Formula & Space group & System & measured & Functional & Remark & Result \\
\hline
K$_{2}$N$_{2}$F & C2/m & - & - & PET-MAD-S 1.6 (machine-learned potential) & - & formation energy -1.30 eV per atom \\
bowieite (Rh$_{2}$S$_{3}$) & - & - & volume = 15.54 Å³/atom (diffraction) & GGA-PBEsol & - & atomic volume 15.3 Å3/atom \\
Ca2In4O7N & Cm & close pair & - & SOGGA11 & doubtful: it includes the strain energy of another functional's geometry & defect pairing energy (negative when pairing is favourable) -1.532 eV \\
Pd$_{8}$YSr$_{3}$ & Cm & neutral Sr vacancy (next to 12 Pd, 3 Sr and 1 Y), 36 atoms per supercell & - & GGA-PBEsol & - & density of electronic states g(E) within roughly 0.4 eV on either side of the Fermi level 0.517 states/eV per atom \\
NbCaO$_{3}$(001) & Pnma & slab thickness = 8.2 Å & - & HSE & - & electron work function 2.63 eV \\
CuCdGaS3 & Cm & (010) surface, 3.8 Å film & - & DFT-LDA & doubtful: it includes the strain energy of another functional's geometry & surface energy 0.47 J/m^2 \\
PdTa$_{2}$S$_{6}$ & C2/m & N replacing S (site 2 of 3), 1 of 18 replaced & - & HSE06+D3(BJ) & - & density of electronic states g(E) within roughly 0.4 eV on either side of the Fermi level 0.108 states/eV per atom \\
Mn2ZnC & - & (11-20) film, about 8 Å thick (on the ordered crystal's own axes) & - & HSE & - & density of electronic states g(E) within roughly 0.2 eV on either side of the Fermi level 0.229 states/eV per atom; degree of spin polarisation around E$_{F}$ 9.40 %; maximum local spin moment 3.267 μ_B \\